Ta3Ti2C5 (C2/m) by MS2 -> density of states N(E) averaged over approximately E_F ± 0.2 eV 0.292 states/eV per atom
tetragonal HfNbTi2O8 (No. 89), -2.4% (100) biaxial strain by DFT (PBEsol) (remark: doubtful: the cells may differ in a second way, such as a distortion that only some of them made, so their differences needn't come from the stated change) -> volume per atom 9.8 Å^3/atom
Ge2BiInS5 (P3m1) by TASK -> directionally averaged hole effective mass (harmonic mean) 0.432 m₀
hexagonal Li2Pd (No. 191) by PET-MAD-S 1.6 (machine-learned potential) -> volume per atom 13.6 Å^3/atom; vs experiment: volume = 14.02 Å³/atom (diffraction)
cubic perovskite yttrium monoaluminate (No. 221) by optB88-vdW -> calculated E_gap 2.86 eV
trigonal ordered ZnS0.5Se0.5 (No. 156) by r2SCAN meta-GGA -> volume per atom 21.1 Å^3/atom
monoclinic MgSnO2 (No. 6) by PBE+rVV10L -> calculated E_gap 1.87 eV
L10 PtNi (No. 123) by WC -> volume per atom 12.9 Å^3/atom
trigonal Ga4Te2SeS (No. 156), 25% unlike-species pairs, P3m1 ordering by rSCAN -> calculated E_gap 0.75 eV
LiSc2Ga2 (P4/mbm), -1.2% biaxial strain in the (100) plane by r2SCAN meta-GGA -> density of states N(E) averaged over approximately E_F ± 0.2 eV 0.696 states/eV per atom, elastic strain energy 2.351 meV/atom, mean in-plane stress (negative in compression) -1.534 GPa
Pt2Si (I4/mmm) by DFT-LDA -> volume per atom 15.0 Å^3/atom; vs experiment: volume = 15.49 Å³/atom (diffraction)
monoclinic ordered PtGe0.125Si0.875 (No. 6) by SevenNet-l3i5 (machine-learned potential) -> min. optical phonon freq. at Γ (imag. as negative) -40.77 1/cm
rhombohedral GaBAsP (No. 160) by rev-vdW-DF2 -> volume per atom 17.1 Å^3/atom
ZnSnO2 (P4mm) by DFT-LDA -> formation enthalpy -1.35 eV atom⁻¹
trigonal CdHgSTe (No. 156), -0.8% (0001) biaxial strain by r2SCAN meta-GGA -> min. optical phonon freq. at Γ (imag. as negative) 20.24 1/cm
orthorhombic RuNi4Si10 (No. 71) by PET-OMat-S (machine-learned potential) -> formation enthalpy -0.37 eV atom⁻¹
ZnSe (zinc monoselenide), -0.5% (001) biaxial strain by DFT (PBEsol) (remark: doubtful) -> ε(0) 10.3; vs experiment: unstrained ZnSe (F-43m): static permittivity = 9.1 (unclamped)
2H-Si0.5Ge0.5, +4.5% (0001) biaxial strain by GFN1-xTB (tight binding) (remark: doubtful: so small a gap may close between the k-points) -> calculated E_gap 0.08 eV; vs experiment: Si0.5Ge0.5 (alloy, amorphous): optical gap = 1.45 eV (film, hydrogenated a-Si,Ge:H, about 50 at.% Ge, glow discharge, Tauc plot)
monoclinic ordered W0.5Mo0.5Te2 (No. 11), uniaxial strain ∥ [100]: +1.5% by PBE+D3(BJ) -> longest Mo–neighbour distance in the first coordination sphere 2.905 Å, strain averaged over the two transverse directions -0.509 %
h-BN (P63/mmc), +2% uniaxial strain along [11-20] by DFT-LDA -> calculated E_gap 3.30 eV; vs experiment: unstrained BN (hexagonal (hBN), P63/mmc): optical gap = 5.9 eV (electron energy loss spectroscopy)
orthorhombic InAlPSb (No. 25) by DFT-LDA -> formation enthalpy -0.23 eV atom⁻¹
Tl3AlGa2S3Se3 (Cm) by PET-MAD-S 1.6+D3(BJ) (machine-learned potential) -> formation enthalpy -0.51 eV atom⁻¹
monoclinic TaW3Mo2 (No. 8), uniaxial strain ∥ [010]: -3% by DFT-LDA -> density of states N(E) averaged over approximately E_F ± 0.2 eV 0.422 states/eV per atom, elastic strain energy 16.18 meV/atom, uniaxial stress (tension positive) -10.91 GPa
monoclinic Bi2RuFeO6 (No. 12), at 4.5 GPa by LAK -> density of states N(E) averaged over approximately E_F ± 0.2 eV 0.258 states/eV per atom, electron spin polarization in an energy window around E_F -97.44 %, largest on-site spin moment 4.077 μB